Calculated properties

CaZn2Pd3 (P6/mmm)
functional: PET-OMat-S (machine-learned potential)
elastic modulus C<sub>44</sub>: 44.13 GPa
maximum zone-centre phonon frequency ω<sub>max</sub> of the modelled cell: 246.6 cm⁻¹
ν<sub>H</sub>: 0.302
polycrystalline P-wave velocity: 4.516 km s⁻¹
transverse sound velocity v<sub>t</sub> of the polycrystalline aggregate: 2.407 km s⁻¹
θ<sub>D</sub>^el: 304.1 K

Ga<sub>3</sub>PAsSb (Cm, No. 8)
functional: DFT-PBEsol
mean atomic volume: 23.5 Å^3/atom

Ga2TeSe (R3m), Cl substituting for Se, under -1% of biaxial strain in the (0001) plane (on the ordered crystal's own axes), 25% Cl
functional: PBEsol+D3
calculated maximum gap around the Fermi energy: 0.312 eV
calculated gap between the highest occupied and lowest unoccupied levels: 0.000 eV
experiment: GaTe0.5Se0.5 (alloy, monoclinic, C2/m): band gap = 1.8 eV (nanostructure, photoluminescence)

Na2MnCl4 (Pbam), (010) surface, 11.7 Å film
functional: revPBE
total magnetic moment per atom: 0.71 μ_B/atom

Ce4IrRuFe2Si4 (I-42m)
functional: SevenNet-l3i5 (machine-learned potential)
formation energy per atom: -0.71 eV/atom

Ti4Al2CN (P-3m1)
functional: DFT-PBE
DOS near E<sub>F</sub> (about ±0.4 eV): 0.440 states/eV per atom

ReW<sub>2</sub>NbS<sub>8</sub> (Pmm2, No. 25), neutral oxygen at an interstitial site (O<sub>i</sub>), 24-atom cell
functional: rev-vdW-DF2
calculated maximum gap around the Fermi energy: 0.601 eV
calculated gap between the highest occupied and lowest unoccupied levels: 0.601 eV

TeO3 (R-3c), (11-20) surface, 12.6 Å film
functional: PBE+D4
electron affinity (EA): 8.58 eV